Computed values

HSE06+D3 run on delafossite CrO₂Pd finished: isotropic shear modulus = 81.1 GPa, E_iso = 215 GPa, polycrystalline Poisson's ratio ν = 0.325, second-order elastic constant C11 = 282 GPa, second-order elastic constant C12 = 108 GPa, second-order elastic constant C13 = 144 GPa
QSGW run on α-SnSe (space group Pnma), on the r2SCAN+rVV10 structure finished: computed E_gap = 1.5 eV; vs observed: band gap 0.88 eV (B29)
revTPSS run on La₃S₄ (space group I4̄3d, #220) finished: average volume per atom = 24 Å^3/atom; vs observed: volume 23.76 Å³/atom (diffraction)
r2SCANh run on baghdadite (Ca₃O₉Si₂Zr) (remark: of the electrons alone, at long wavelengths) finished: optical refractive index = 1.74, birefringence magnitude = 0.0266; vs observed: refractive index 1.67 (baghdadite, single crystal, at 589 nm, greatest principal value, natural, about 11% Ti on Zr site)
OFR2 run on L12 AuCu₃ finished: average volume per atom = 13 Å^3/atom; vs observed: volume 13.08 Å³/atom (diffraction)
DFT (r2SCAN) run on boron carbide (B₄C) (space group Cm, #8) finished: computed direct gap E_g^dir = 3.50 eV; vs observed: B4C (R-3m): band gap 2.09 eV (optical measurements)
r2SCAN+D4 run on alpha-Al2O3 (space group R-3c) finished: unit-cell parameter a = 4.748 Å, c lattice constant = 12.963 Å; vs observed: a = 4.76, c = 12.99 Å (corundum, room temperature or extrapolated to static limit)
DFT (r2SCAN) run on zirconium triselenide (ZrSe₃) (space group P2₁/m, #11), using r2SCAN+D4 cell and atomic positions (remark: of the electrons alone, at long wavelengths) finished: optical refractive index = 3.00, birefringence magnitude = 0.806
MS2 run on orthorhombic lanthanum indate finished: average volume per atom = 14 Å^3/atom; vs observed: volume 13.97 Å³/atom (295 K, diffraction)
RPBE run on scheelite-type lead tungstate finished: ΔE_f = -1.8 eV atom⁻¹; vs observed: formation enthalpy -268.1 kcal/mol (stolzite)
B3LYP run on hcp rhenium (space group P6₃/mmc, #194) finished: second-order elastic constant C33 = 681 GPa, second-order elastic constant C44 = 127 GPa, second-order elastic constant C66 = 201 GPa; vs observed: C33 682.82 GPa (hcp, single crystal, 298 K, adiabatic), C44 163 GPa (hcp, single crystal), C66 171.4 GPa (hexagonal, single crystal, 298 K)
HSE06, corrected for spin-orbit coupling run on alpha-cobalt(II) iodide finished: ΔE_f = -0.6 eV atom⁻¹; vs observed: formation enthalpy -88.7 kJ/mol, or -0.306 eV/atom (298 K)
HSE06+D3 run on LaPt (space group Cmcm, #63) finished: average volume per atom = 24 Å^3/atom
optB86b-vdW run on B1 barium sulfide finished: second-order elastic constant C33 = 106 GPa, second-order elastic constant C44 = 17.6 GPa, second-order elastic constant C66 = 17.6 GPa
HSEsol run on L10 platinum manganese (remark: in its own antiferromagnetic order) finished: magnetic moment = 0.0 μB per atom
BEEF-vdW, with its ensemble's spread run on B33 PtZr finished: ΔE_f = -1.1 eV atom⁻¹; vs observed: formation enthalpy -190 kJ/mol
DFT (PBE) run on farringtonite magnesium phosphate finished: unit-cell parameter a = 5.122 Å, b lattice parameter = 8.347 Å, c lattice constant = 8.957 Å, lattice parameter β = 120.40 deg; vs observed: a = 7.604, b = 8.239, c = 5.079 Å (farringtonite, Mg3(PO4)2-I, 298 K, P21/n setting, powder XRD, on the paper's own axes)
r2SCANh run on manganese metagermanate (MnGeO₃) (space group Pbca, #61) finished: computed E_gap = 2.3 eV
B3LYP run on Pd2MnSn (space group Fm-3m) finished: Mn spin moment = 4.39 Bohr magnetons; vs observed: ordered moment 4.2 μB (for Mn)
RPBE run on Ni3(BO3)2 (space group Pnnm) finished: ΔE_f = -1.3 eV atom⁻¹
vdW-DF3-opt2 run on yttrium gallium garnet (Y₃Ga₅O₁₂) finished: second-order elastic constant C33 = 268 GPa, second-order elastic constant C44 = 87.5 GPa, second-order elastic constant C66 = 87.5 GPa; vs observed: C44 95.5 GPa (garnet, single crystal, 300 K)
B3LYP run on CsSe₃YZn (space group Cmcm, #63) finished: computed E_gap = 3.4 eV; vs observed: band gap 2.29 eV ((001) face, optical)
B3LYP run on B2 IrAl (space group Pm-3m) finished: average volume per atom = 14 Å^3/atom
DFT (PBE) run on Hg3Se2Br2 (space group C2/m) finished: unit-cell parameter a = 19.104 Å, b lattice parameter = 9.659 Å, c lattice constant = 9.774 Å, lattice parameter β = 90.51 deg; vs observed: a = 17.529, b = 9.408, c = 9.775 Å (on the paper's own axes)